Calculated properties

| compound | symmetry | case | theory | remark | calculated electronic band gap [eV] | expt. |
|---|---|---|---|---|---|---|
| GeHfO<sub>8</sub>SiZr | I-4 | superlattice, 1/1 stacking | HSE06@PBE | - | 6.4 | - |
| CoIrSi<sub>2</sub> | Pmc2<sub>1</sub> | - | TPSS | - | 0.0 | - |
| ordered Si<sub>0.5</sub>Ge<sub>0.5</sub> | Pmma | superlattice, 1/1 stacking | revPBE | doubtful: the gap is so narrow that the bands may be crossed or inverted | 0.1 | Si0.5Ge0.5 (alloy, amorphous): optical gap 1.43 eV (film, hydrogenated a-Si,Ge:H, about 50 at.% Ge, magnetron sputtered, Tauc plot) |
| SnPbSi2Ge4 | P3m1 | 1 + 1 superlattice | HSE06 | - | 0.0 | - |
| BaSrMn2O6 | P-3m1 | 2 + 2 superlattice | LDA | not the ground state | 0.0 | - |
| cubic AlSb | - | - | HSE06@PBE | - | 1.7 | band gap 1.6 eV (300 K) |
| BiSbSe2Te | - | sheet | HSEsol | - | 1.3 | - |
| stishovite (O<sub>2</sub>Si) | - | - | GLLB-SC | - | 8.2 | optical gap 8.75 eV (single crystal, 290 K, optical absorption threshold) |